Calculated properties

| Compound | Symmetry | Case | Functional | Remark | Result | lab value |
|---|---|---|---|---|---|---|
| RuCoNiSi6 | I4mm | - | SCAN | - | cell volume per atom 13.3 A^3/atom | - |
| ordered Ta₀.₅Nb₀.₅N | P6̄, hexagonal | - | GGA-PBEsol | - | cell volume per atom 11.3 A^3/atom | - |
| ordered Ge₀.₅Sn₀.₅O | P4mm, tetragonal | at 2 GPa | PBEsol+U+D3(BJ) | - | lowest ω_opt(Γ) (< 0 if imaginary) 112.1 cm^-1 | - |
| wurtzite InP | - | - | PBE+D2 | without LO-TO splitting | highest phonon wavenumber at q = 0 (without LO–TO splitting) 337 cm^-1 | InP (zinc blende, F-43m): highest zone-centre phonon 305 cm⁻¹ (single crystal, 300 K, Raman scattering) |
| NbWTaSi₆ | Fmm2, orthorhombic | - | MACE-MPA-0 (machine-learned potential) | - | incompressibility 234 GPa | - |
| ordered Mg₀.₅Zn₀.₅O | R3̄m, rhombohedral | - | rSCAN | - | calculated direct gap Eg,dir 3.733 eV | Mg0.5Zn0.5O (alloy, P63mc): band gap 4.5 eV (film) |
| Hf₃Cr₃C₄ | P3m1, trigonal | - | LDA | doubtful: it includes the strain energy of another functional's geometry | heat of formation -0.28 eV/atom | - |
| C15 ZrV₂ | Fd3̄m, cubic | -2.4% biaxial strain in the (001) plane | r²SCAN | - | electronic DOS in a window of about ±0.2 eV centered on the Fermi energy 1.935 states/eV per atom; strain energy 0.513 meV/atom; average in-plane stress (σxx + σyy)/2 (tensile > 0) -1.071 GPa | - |
| YAlO₃ | Imma, orthorhombic | - | r²SCAN | - | calculated VBM–CBM gap 4.95 eV | - |
| Y2Mn3Ge5 | Ibam | - | GGA-PBE | - | cell volume per atom 17.0 A^3/atom | - |
| Gd₄Cu₅P₇ | I4̄2m, tetragonal | - | PBE+U | - | total magnetic moment per atom 1.77 μB/atom | - |
| CoCdCr₄O₈ | F4̄3m, cubic | - | mBJ | not the ground state | largest single-site spin moment (m_max) 2.804 Bohr magnetons | - |
| MnFe2Ni5 | C222 | - | MACE-MPA-0 (machine-learned potential) | - | incompressibility 170 GPa | - |
| Y₂OTe₂ | P6̄m2, hexagonal | - | MACE-MPA-0 (machine-learned potential) | - | cell volume per atom 27.8 A^3/atom | - |
| Tl₂Te₅ | I4/m, tetragonal | +0.8% biaxial strain in the (110) plane | GGA-PBEsol | - | unit-cell parameter c 7.442 Å; D_calc 7.352 g/cm3; average nearest-neighbour interatomic distance 2.913 Å; min. Tl–1NN distance 2.897 Å; distance from thallium to the furthest atom in its first coordination sphere 2.899 Å; strain along the (110) plane normal -0.334 % | - |
| MnNiF₄ | Cmmm, orthorhombic | - | GGA-PBEsol | doubtful | direction-averaged hole mass mh (harmonic mean) 2.712 m_0 | - |
| beta′-CuZn | - | at 2.5 GPa | revPBE+D3(BJ) | - | calculated VBM–CBM gap 0.00 eV | CuZn (Pm-3m) at ambient pressure: band gap 0 eV (metallic, no gap) |
| AlB₂N₃ | Fmm2, orthorhombic | at 1 GPa | GGA-PBE | - | me* 0.48 m_0 | - |
| TiWAl₂ | Pmmm, orthorhombic | +6.75% shear strain between [001] and [010] | rev-vdW-DF2 | - | electronic DOS in a window of about ±0.2 eV centered on the Fermi energy 0.531 states/eV per atom; mean Fermi speed 4.093 10⁵ m/s | - |
| InI | Cmcm, orthorhombic | - | r²SCAN | - | lowest ω_opt(Γ) (< 0 if imaginary) 18.01 cm^-1 | - |
| InBNAs | Cm, monoclinic | - | PBE+D3(BJ) | - | electronic DOS in a window of about ±0.2 eV centered on the Fermi energy 0.390 states/eV per atom; mean Fermi speed 4.885 10⁵ m/s | - |
| CoNi₂Al₆ | I4/mmm, tetragonal | - | PW91 | - | heat of formation -0.44 eV/atom | - |
| CsPbSnCl₅ | Fmmm, orthorhombic | - | LDA | - | lowest ω_opt(Γ) (< 0 if imaginary) 36.76 cm^-1 | - |
| Cd₄ZnS₃Se₂ | R3m, rhombohedral | +0.8% biaxial strain in the (0001) plane | Stillinger-Weber (force field) | - | strain energy 1.340 meV/atom; average in-plane stress (σxx + σyy)/2 (tensile > 0) 1.071 GPa | - |
| Ti2I3Br3 | Pm | on the lattice of Zr2I3Br3 | LDA | - | total magnetic moment per atom 0.07 μB/atom | - |
| BeSiCO | I2₁2₁2₁, orthorhombic | - | HSE06@PBE | - | calculated VBM–CBM gap 2.39 eV | - |
| NaLiB2F8 | Amm2 | +1% biaxial strain in the (010) plane | PBE+D3(BJ) | - | me* 0.67 m_0 | - |
| SrCaPt3O8 | R3m | -1.6% uniaxial strain along [11-20] | GGA-PBE | doubtful: the k-points may have missed a band edge, or a crossing of bands | me* 2.24 m_0 | - |
| ZrTi₂NbSi₈ | Pmm2, orthorhombic | - | r²SCAN | - | D_calc 4.657 g/cm3; average nearest-neighbour interatomic distance 2.517 Å; unit cell dimension a 3.573 Å; unit-cell edge length b 3.601 Å; unit-cell parameter c 13.98 Å; mean bond length between the Nb site and its 10 nearest neighbours 2.713 Å | - |
| Pd₆GeSi₂ | P6̄, hexagonal | -0.75% uniaxial strain along [0001] | PET-MAD-S 1.6 (machine-learned potential) | - | cell volume per atom 14.4 A^3/atom | - |
| Mg₅ZnSSe₅ | Pm, monoclinic | - | PET-OMat-S (machine-learned potential) | - | incompressibility 47 GPa | - |
| PdNi₃ | P4/mmm, tetragonal | - | PET-OMat-S (machine-learned potential) | without LO-TO splitting | highest phonon wavenumber at q = 0 (without LO–TO splitting) 270 cm^-1 | - |